Calculations on cubic distrontium silicide (Fm-3m) with r2SCAN yield a volume per atom of 37.0 A^3/atom. As measured, Sr2Si (Pnma) has a volume of 33.35 Å³/atom (diffraction).
Calculations on GaIn<sub>2</sub>N<sub>3</sub> (Immm) with HSEsol yield a calculated bandgap of 1.38 eV.
Calculations on Sn<sub>3</sub>Se<sub>2</sub>Te (P-3m1) with PET-OMAD-S (machine-learned potential) yield a volume per atom of 27.8 A^3/atom.
Calculations on magnesium orthogermanate (Fd-3m) (+1.5% biaxial strain in the (001) plane) with rigid-ion Morse (force field) yield a volume per atom of 10.5 A^3/atom. When unstrained Mg2GeO4 (Fd-3m) is measured, the volume is 10.01 Å³/atom (diffraction).
With PET-OMat-S (machine-learned potential), we obtain for L10 CuAu (P4/mmm) (+1.5% biaxial strain in the (001) plane) (remark: without LO-TO splitting) a highest phonon wavenumber at q = 0 (without LO–TO splitting) of 186 cm⁻¹.
Calculations on zinc-blende AlAs (F-43m) (+2.25% uniaxial strain along [111], other dimensions held) with GFN1-xTB (tight binding) yield a strain energy E<sub>s</sub> of 3.877 meV/atom and a uniaxial tensile stress (negative in compression) of 2.527 GPa.
Calculations on ZnLa (Pm-3m) with PBEsol yield a volume per atom of 25.1 A^3/atom. As measured, it has a volume of 26.37 Å³/atom (diffraction).
With PBEsol, we obtain for clausthalite (lead selenide) (+3% uniaxial strain along [001]) a volumetric mass density of 8.181 g/cm3, a mean nearest-neighbour (NN) spacing of 3.041 Å, a distance from lead to the closest atom in its first coordination shell of 3.041 Å, a longest center-to-vertex distance in the Pb coordination polyhedron of 3.140 Å and an average strain perpendicular to the loading direction of -0.227 %. Experimentally, unstrained PbSe (Fm-3m) has a density of 8.15 g/cm³ (300 K).
With PBE, we obtain for antifluorite beryllium carbide (remark: without LO-TO splitting) a highest phonon wavenumber at q = 0 (without LO–TO splitting) of 694 cm⁻¹.
Calculations on LuNi2 Laves phase (Fd-3m) with PET-OMAD-S (machine-learned potential) yield a volume per atom of 14.2 A^3/atom. Measurements on LuNi2 (Fd-3m) find a volume of 14.81 Å³/atom (diffraction).
Calculations on AlInN<sub>2</sub> (R3m) with r2SCAN yield a volume per atom of 12.9 A^3/atom.
With PBE+D3(BJ), we obtain for Mg<sub>2</sub>BaSb<sub>2</sub> (P-3m1) a volume per atom of 31.4 A^3/atom. Experimentally, it has a volume of 31.92 Å³/atom (diffraction).
With PBEsol, we obtain for zinc oxide (-1% biaxial strain in the (0001) plane) a volume per atom of 11.7 A^3/atom. In the lab, unstrained ZnO (P63mc) shows a volume of 11.90 Å³/atom (298 K, diffraction).
With LDA, we obtain for alpha-magnesium antimonide (at 2 GPa) a volume per atom of 23.9 A^3/atom. When Mg3Sb2 (P-3m1) at ambient pressure is measured, the volume is 26.18 Å³/atom (diffraction).
Calculations on B1 sodium iodide with LDA (remark: without LO-TO splitting) yield a highest phonon wavenumber at q = 0 (without LO–TO splitting) of 132 cm⁻¹. As measured, NaI (Fm-3m) has a highest zone-centre phonon of 115 cm⁻¹ (film, far-infrared transmission).
Calculations on VMoSi (F-43m) with PBE yield a net magnetic moment μ of 0.37 μB/atom.